Simulation summary

PBEsol+D3 run on cubic perovskite HgCsCl3 (remark: without LO-TO splitting) finished: ω_max(Γ) = 241 cm⁻¹
r²SCAN run on cubic argentous oxide (remark: without LO-TO splitting) finished: ω_max(Γ) = 550 cm⁻¹; vs measured: highest zone-centre phonon 540 cm⁻¹ (powder, 300 K, far-infrared absorption)